Calculated properties

| formula | symmetry | case | experiment | theory | volume per atom [A^3/atom] |
|---|---|---|---|---|---|
| S3SeSn2 | No. 166 | - | - | HSE | 24.5 |
| InRbS4Y2 | No. 187 | biaxial ε∥ = -2%, (11-20) plane | - | optB88-vdW | 25.7 |
| Nb2P3 | No. 187 | - | - | r²SCAN | 17.0 |
| Sr2ZnO3 | Pnma | +1% biaxial strain in the (100) plane | - | rigid-ion Morse (force field) | 14.9 |
| Hg2Pb2Te3Se | Fmm2 | - | - | GGA-PBEsol | 38.5 |
| AuTaZn4 | No. 191 | - | - | r2SCAN+SOC | 15.1 |
| Pt2Au | P-3m1 | - | - | EAM (force field) | 15.8 |
| Cu2SrZn | No. 166 | - | - | SevenNet-l3i5 (machine-learned potential) | 21.2 |
| NO2 | No. 2 | 8 GPa | NO2 (P21/c) at ambient pressure: volume 13.54 Å³/atom (228 K, diffraction) | sX-LDA | 9.1 |
| TiZn2Si | P4/mmm | - | - | HSE | 14.2 |
| ZnIn3AsSe4 | P1 | - | - | HSE | 28.3 |
| InBiO4 | P2/c | +3% biaxial strain in the (001) plane | - | HSE | 13.4 |